* hexagonal MnPdGe (space group P$\bar{6}$2m), AFM, alternating (0001) planes: PBE total magnetic moment per atom 0.00 μ_B/atom [observed: MnPdGe (P-62m): saturation moment per atom = 1.167 μB (powder, 6 K, saturation magnetization)]
* ilmenite CdTiO$_3$: LDA (remark: without LO-TO splitting) highest optical phonon frequency at Γ 693 cm^-1 [observed: highest zone-centre phonon = 694 cm⁻¹ (powder, Raman spectroscopy)]